Within GLLB-SC, Mg3BN3 [P4/mmm, tetragonal] is found to have an electron effective mass of 0.35 m_e.
Sc5Cr [Cmmm, orthorhombic] was studied in GGA-PBEsol (remark: not the ground state; without LO-TO splitting), where its top zone-centre optical mode equals 246 cm-1.
Within DFT-LDA, thortveitite-type Sc2Ge2O7 is found to have an E_form of -2.9 eV atom⁻¹.
Within r2SCAN+rVV10+SOC, ordered Sn1.5Si1.5Pb [Amm2, orthorhombic] is found to have an electronic density of states near the Fermi level (within about 0.2 eV) of 0.100 states/eV per atom.
Within PBEsol+DMFT, B2 TiRu [Pm-3m, cubic] is found to have a largest persistent d-electron local moment in the paramagnet of 0.000 μ_B, a maximum instantaneous local moment of a d shell of 1.557 μ_B and a quasi-particle mass in units of the bare band mass of 1.115.
LaNi2Si2 [I4/mmm, tetragonal] was studied in r2SCAN meta-GGA, where its unit-cell parameter c equals 9.677 Å. As measured, LaNi2Si2 (I4/mmm) has a = 4.112, c = 9.712 Å (polycrystal, Guinier powder X-ray diffraction).
AgGaPH [P3m1] was studied in DFT-LDA, where its mean atomic volume equals 14 Å^3/atom.
Hf2RuN3 [I4/mmm, tetragonal] was studied in SevenNet-l3i5 (machine-learned potential), where its lowest optical phonon frequency at Γ (imaginary shown as negative) equals -220.2 cm-1.